crystal, symmetry, case, functional, volume [Å³/atom], measured
ordered In0.5Al0.5N, No. 160, +1% isotropic strain within the (0001) plane, PBEsol, 13, -
C, No. 166, pressure: 3 GPa, optB88-vdW, 9, "C (Fd-3m) at ambient pressure: volume 5.67 Å³/atom (323 K, diffraction)"
ε-TiH2, I4/mmm, -, PBEsol, 7, volume 7.25 Å³/atom (diffraction)
β-brass (CuZn), Pm-3m, +1% biaxial strain in the (111) plane, SevenNet-0 (machine-learned potential), 13, unstrained CuZn (Pm-3m): volume 12.77 Å³/atom (diffraction)
CaC2-type C2Y, -, -, MACE-MPA-0 (machine-learned potential), 14, volume 13.95 Å³/atom (diffraction)
Au2InSn, P-6m2, -, PBEsol, 22, -
magnesite (CMgO3), -, +1% isotropic strain within the (0001) plane, PBEsol, 9, unstrained CMgO3 (R-3c): volume 9.32 Å³/atom (diffraction)
rock-salt CV, No. 225, -, LDA, 9, volume 9.14 Å³/atom (diffraction)
ordered Zr0.75Ti0.25N, No. 221, -, r2SCAN, 12, -
CHfNNb, No. 156, -, LDA, 11, -
CuRu3, No. 187, -, MACE-MPA-0 (machine-learned potential), 14, -
ordered Na0.75Li0.25Br, No. 221, -, PBE, 26, -